Calculated properties

[PBEsol-1/2] Tl2TeBr6 in No. 128, r2SCAN+rVV10 optimized structure: calculated band gap = 2.8 eV; vs lab value: optical gap 2.06 eV (optical)
[CAM-B3LYP] Rb(H2SeO3)(HSeO3) in No. 19, based on the r2SCAN crystal structure: calculated band gap = 8.8 eV; vs lab value: optical gap 4.84 eV (single crystal, 293 K, optical absorption edge)